Simulation summary

| Formula | Symmetry | System | Theory | Remark | Result | lab value |
|---|---|---|---|---|---|---|
| Be32Se31Br | P-43m | - | r2SCAN | - | cell volume per atom 17 Å3/atom | - |
| fcc palladium (111) | - | - | RPBE | - | Ead of H using RPBE -0.41 eV; *OH adsorption energy ΔE from RPBE 0.91 eV; energy of adsorption of H minus that of OH using the Hammer–Hansen–Nørskov revised PBE (RPBE) functional -1.32 eV | - |
| Cu3Ag | P4/nmm | no spin | r2SCAN | - | enthalpy of formation 0.1 eV atom⁻¹ | - |
| BiScTe3 | R3m | - | r2SCAN+rVV10 | - | bulk modulus K 31 GPa | - |
| tetradymite-type Bi2Te2Se | R-3m | - | HSE06 | - | theoretical minimum direct band gap 0.71 eV; theoretical band gap with SOC 0.25 eV | band gap = 0.3 eV (n-type), band gap = 0.3 eV (kawazulite, rhombohedral tetradymite-type, single crystal, 295 K, infrared reflectance with Kramers-Kronig analysis) |
| Ti2MoIr (211) | Fm-3m | - | r2SCAN+rVV10 | - | work function 4.0 eV | - |
| Ti11B24As | R-3m | compare: mixture | LDA against the same mixture relaxed again | - | energy above the competing phase assemblage in the local-density approximation 127 meV/atom | - |
| MgGa2GeN4 | I-42m | (112) surface | r2SCAN+rVV10 | may be polar | surface energy σ 2.8 J m-2 | - |
| ordered Mg0.2Cd0.8O | P3m1 | - | r2SCAN | - | high-frequency dielectric constant ε∞ (r2SCAN) 6.12 | - |
| Sr3Ca3Ru4O14 | P1 | - | r2SCAN | the magnetic order is undecided | magnetization M 0.3 μ_B/atom | - |
| TiV2O4 (100) | Fd-3m | - | HSE06, as a correction to r2SCAN+rVV10 | about 1.1 eV more on a face of like energy | ionization potential from the HSE06 hybrid functional 3.64 eV; HSE06 electron affinity of the most stable surface 1.68 eV | - |
| Cu2HgGeSeS3 | Cm | - | r2SCANh | - | theoretical band-gap energy 0.8 eV | - |